Simulation summary

We ran PET-OMat-S (machine-learned potential) on In4Sb3As in P-43m, No. 215 and found that its mean atomic volume is 34.7 Å³ per atom.

When zinc-blende SiSn is calculated with PBE, the mean atomic volume is 28.0 Å³ per atom.

We ran RPBE on BaSrTi2O6 (BST50) in R3m, No. 160 and found that its mean atomic volume is 13.4 Å³ per atom.

We ran PBEsol on Co2B in I4/mcm and found that its mean atomic volume is 8.4 Å³ per atom. Experimentally, it has a volume of 8.85 Å³/atom (diffraction).

We ran PET-OMat-S (machine-learned potential) on Hf2TiN3 in C2/m, No. 12 and found that its mean atomic volume is 11.1 Å³ per atom.

When TiGe2O6 in C2 is calculated with SevenNet-l3i5+D3(BJ) (machine-learned potential), the mean atomic volume is 15.1 Å³ per atom.

We ran PET-OMat-S (machine-learned potential) on CdMg3Se4 in P-43m and found that its mean atomic volume is 27.7 Å³ per atom.

We ran PBE+D3(BJ) on rhombohedral tungsten disulfide and found that its mean atomic volume is 17.4 Å³ per atom. Experimentally, it has a volume of 17.74 Å³/atom (diffraction).

When Be2Ge2As3P in Pm, No. 6 is calculated with PET-OMat-S (machine-learned potential), the mean atomic volume is 19.8 Å³ per atom.

We ran PET-MAD-S 1.6 (machine-learned potential) on KNbS3 in R3m, No. 160 and found that its mean atomic volume is 23.8 Å³ per atom.

When Ba4Te3Se in Pm-3m, No. 221 is calculated with PBEsol, the mean atomic volume is 40.5 Å³ per atom.

When MoSeTe in R3m, No. 160 is calculated with PBE+D3(BJ), the mean atomic volume is 21.6 Å³ per atom.

We ran PET-OMat-S (machine-learned potential) on LiMg2 in P63/mmc, No. 194 and found that its mean atomic volume is 21.6 Å³ per atom.

We ran PET-MAD-S 1.6 (machine-learned potential) on HfTa2NbO8 in Imm2, No. 44 and found that its mean atomic volume is 11.9 Å³ per atom.

When MgCdHgO3 in Cm, No. 8 is calculated with r2SCAN, the mean atomic volume is 15.1 Å³ per atom.

When TiSiO4 in Cmmm is calculated with rigid-ion Morse (force field), the mean atomic volume is 9.4 Å³ per atom.